Calculated properties

Crystal  Symmetry  System  Theory  Calculated electronic band gap [eV]  expt.
SnHfO3  R3m  -  DFT (LDA)  2.71  -
Th2NSbO  #156  keeping the Th2NAsO lattice  HISS  0.74  -
CdZnTe2  #26  [100]–[001] shear strain: +3%  DFT-HSE06  1.79  -
PtZn2  #164  -  DFT-HSE06  0.00  -
mercuric cyanamide (HgCN2)  #14  (010)-plane biaxial strain: +3%  CAM-B3LYP  6.45  -
Ca2Ta2O7  Fd-3m  -3% uniaxial strain along [111]  B3LYP+SOC  3.96  -
In2NAs  #156  -  AM05  0.00  -
C2H3AgClN  #11  under 1.5 GPa pressure  DD-RSH-CAM  5.88  -
WSSe  #187  [1-100]–[0001] shear strain: +2.4%  rVV10  0.70  WSSe (P3m1): optical gap 1.9 eV (film, 1 layer, 0 K, photoluminescence)
tetragonal scheelite bismuth orthovanadate  #88  (110)-plane biaxial strain: -3%  rev-vdW-DF2  1.99  -
YBiO2I2  P4mm  +2% biaxial strain in the (001) plane  DFT (LDA)  1.71  -
Ga5AlAs2Sb4  #156  -  DFT-r2SCAN  0.00  -
tungsten dioxydichloride (WO2Cl2)  #26  (100)-plane biaxial strain: -2%  r²SCAN+rVV10  2.07  unstrained WO2Cl2 (Cc): band gap 2.8 eV (UV-vis diffuse reflectance)
PbGe4SeTe4  #139  -  DFT (LDA)  0.43  -
MgCdHgCuO4  Cm  -  DFT-r2SCAN  0.00  -
Mg2SnSiAs4  #82  keeping the Cd2SnSiAs4 lattice  r²SCAN+D3(BJ)-ATM  1.50  -
Hf2GaSb3  P-4m2  -  DFT-PBEsol  0.00  -
TiSe2  R3m  -  rVV10  0.00  TiSe2 (1T, normal (undistorted) phase, P-3m1): band gap 0.08 eV (single crystal, ARPES)
Sb4Se4TeS  P2/m  -1.5% biaxial strain in the (001) plane  vdW-DF2  0.25  -
LaScInN3  #44  -  DFT-r2SCAN  0.49  -
Cu4ZrS4  #121  (110)-plane biaxial strain: -1.6%  DFT-HSE06  2.72  -
Pb6GeSn5  #156  -  HISS  0.00  -
barium zinc tungstate (Ba2ZnWO6)  #225  (110)-plane biaxial strain: +2.4%  DD-RSH-CAM  5.52  -
LiCNS  #160  -  DFT (LDA)  4.02  -
ScGaAl2N4  #160  (0001)-plane biaxial strain: +0.75%  DFT-HSE06  3.84  -
Ga5N3As2  R3m  -1% biaxial strain in the (10-10) plane  DFT (LDA)  0.00  -
Ag2PbSnCl6  R3  -  N12-SX  3.97  -
BaSr3Sb2O  #107  -  DFT (LDA)  0.59  -
SnWS3Se  #156  -  MS-PBEl  0.00  -
AlB2-type zirconium boride  #191  -1.6% uniaxial deformation along [1-100]  LAK  0.00  -
Si3GeTe4I4  P1  -1.5% biaxial strain in the (010) plane  rVV10  0.26  -
SrLaAu4  #65  -  DFT-HSE06  0.00  -